First-principles data

We ran r2SCAN meta-GGA on Ca₂TiSiO₆ in P2₁/c and found that its density is 4.13 g/cm³, its energy above competing phases is 69 meV/atom and its cohesive energy is 6.35 eV/atom.
When KZn₂(BO₃)Cl₂ in R32 is calculated with r2SCAN meta-GGA, the calculated band gap is 4.3 eV. Experiment gives it an optical gap of 6.39 eV (UV absorption).
We ran r²SCAN+rVV10 on Na₂PdCl₅ in C2/m (wavelength: 633, thickness: 10) and found that its yellowness b* is 18, its chroma C* is 18, its share of sunlight that a flat surface absorbs is 67 %, its share of daylight that a film 10 nm thick passes is 83 % and its width of the hyperbolic range of photon energy is 1.89 eV.
We ran HSE06 hybrid DFT on HgSb₂O₆ in P3̄1m and found that its net magnetic moment is 0.0 μB/atom.
We ran a learned potential, on a structure that the potential relaxed and DFT didn't on LiCuBeP2 in I-4m2 and found that its volume by a learned potential, on a structure that it relaxed and DFT didn't is 13.67 Å³ per atom, its formation energy by a learned potential, on a structure that it relaxed and DFT didn't is -0.322 eV per atom and its energy above rivals by a learned potential, on a structure that it relaxed and DFT didn't is 148 meV per atom.
When ThB₆ in Pm3̄m is calculated with PBEsol, quasi-harmonic to first order, the mean linear thermal expansion at 300 K by PBEsol is 5.8 10⁻⁶/K, the mean linear thermal expansion from 300 to 1000 K by PBEsol is 7.8 10⁻⁶/K, the mean Grüneisen parameter at 300 K by PBEsol is 1.45 and the thermal pressure coefficient at 300 K by PBEsol is 3.46 MPa/K.
We ran HSE06 with spin-orbit coupling on GaOI in Pca2₁ and found that its excess of the least direct gap over the band gap by HSE06 with spin-orbit coupling is 0.00 eV and its narrowing of HSE06's band gap by spin-orbit coupling is 0.23 eV.
We ran at 0 K, r²SCAN on CdSeO₄ in Pmn2₁ and found that its largest clamped Pockels coefficient r is 1.99 pm/V, its clamped n³r in the best direction is 11.9 pm/V and its largest clamped n³r over the permittivity along the field is 1.47 pm/V.